orthorhombic YFO by r²SCAN → calculated band gap 0.19 eV [expt.: band gap 2.58 eV (indirect, n-type)]
Zr2CoGa3 (P63/mmc), (10-10) surface, 9.0 Å film by HSE → calculated band gap 0.00 eV
tetragonal PbNi5As (No. 123) by r2SCAN+rVV10 → calculated band gap 0.00 eV
monoclinic NiCu2Co2 (No. 12) by HSE (remark: doubtful: it relaxed to a cell whose proportions differ from the given one's by over 8%) → calculated band gap 0.00 eV
rhombohedral InYSe3 (No. 160) by DFT-LDA → calculated band gap 0.47 eV
orthorhombic AuAgCs8Br6 (No. 71) by HSE → calculated band gap 2.77 eV
orthorhombic BiSc2S (No. 59) by r2SCAN+SOC → calculated band gap 0.00 eV
tetragonal TlCo2Se2 (No. 139) by DFT-LDA → calculated band gap 0.00 eV
monoclinic Mn2MoSi (No. 12) by r²SCAN → calculated band gap 0.00 eV
monoclinic Sc6O4N (No. 5) by HSE → calculated band gap 0.00 eV
RhNiP (P-62m), (10-10) surface, 15.3 Å film by GGA-PBEsol → calculated band gap 0.00 eV
monoclinic Ti2ZrHfO8 (No. 3) by r2SCAN0 → calculated band gap 5.85 eV
Cu2CrSe4 (I-42m), sheet, 3 layers by DFT-LDA (remark: doubtful: the gap is so narrow that the bands may be crossed or inverted) → calculated band gap 0.07 eV
tetragonal Nb4TiC4 (No. 87), (0 0 1) slab, t_film = 8.9 Å by HSE12s → calculated band gap 0.00 eV
monoclinic ZnRh2Y2 (No. 15) by HSE → calculated band gap 0.00 eV
Ag2In3 (P4/mbm) by GGA-PBEsol → calculated band gap 0.00 eV
tetragonal Zn2MgTe3 (No. 119), (1 0 0) slab, t_film = 6.5 Å by HISS → calculated band gap 2.77 eV
Ba2AgSbO6 (I4/m), (100) surface, 5.6 Å film by MS0 → calculated band gap 0.66 eV
KMg3CdP3 (Pmm2) by RS-DDH → calculated band gap 1.91 eV
Sc4IrCo2 (R-3m), (0001) surface, 14.2 Å film by GGA-PBEsol → calculated band gap 0.00 eV
CrGe (P6/mmm), (10-10) surface, 18.6 Å film by r²SCAN → calculated band gap 0.00 eV
δ-Al3Pd2, (10-10) slab, t_film = 10.9 Å by HSE → calculated band gap 0.00 eV
Tl2HSBr, (100)-cut slab, ~12 Å thick, indexed on the ordered crystal's axes by HSE → calculated band gap 2.60 eV
orthorhombic Ga2NP (No. 26), (1 1 0) slab, t_film = 15.2 Å by HSE → calculated band gap 1.79 eV
BC8 elemental silicon, (1 1 0) slab, 4.7-Å-thick slab passivated with hydrogen by GGA-PBEsol → calculated band gap 1.96 eV [expt.: bulk Si (Ia-3): band gap 0.03 eV (far-infrared transmission)]
Sn3Te (P4/mmm), (110) surface, 6.1 Å film by GGA-PBEsol → calculated band gap 0.00 eV
ErCo2Si2 (I4/mmm) by HSE → calculated band gap 0.00 eV
ZnPd2Ta, (110)-cut slab, ca. 8 Å thick by GGA-PBEsol → calculated band gap 0.00 eV
tetragonal AlAuCa (No. 129) by HSE → calculated band gap 0.00 eV
Co9Nb2Ta, (0001)-cut slab, ~12 Å thick, indexed on the ordered crystal's axes, outermost Co replaced by Ir by r²SCAN → calculated band gap 0.00 eV
orthorhombic VCuK2S4 (No. 70) by HSEsol → calculated band gap 2.26 eV
orthorhombic Al4Pt5Cu3Ru2 (No. 38) by r²SCAN → calculated band gap 0.00 eV